Simulation summary

La2CuSi2 in C2/m, (010) surface, 6.3 Å film by HSE => calculated band gap 0.00 eV
MnTe₂S₆ in C2/m, #12, sheet, 2 layers by HSEsol => calculated band gap 0.17 eV
Ni₄MgP₂ in R3̄m, #166, (112̄0) slab, 5.6 Å film by HSE => calculated band gap 0.00 eV
Cu3AgZn2Zr2Se8 in C2 by MN15 => calculated band gap 3.33 eV
PdRbCsSe₂ in C2/m, #12 by HSE => calculated band gap 1.91 eV
InBiS₃ in Pnma, #62, (001) slab, 13.0 Å film by HSE => calculated band gap 2.56 eV; vs experimental value: InBiS3 (Pnma): band gap = 1.3 eV (film, 500 nm, optical absorption)
HgCdMgS₃, (010) film, about 8 Å thick ({100} on the underlying tetragonal axes), with Te for the outermost S by GGA-PBEsol => calculated band gap 0.79 eV
Ga₂S₂Te in I4₁md, #109 by evGW0@r2SCAN => calculated band gap 3.76 eV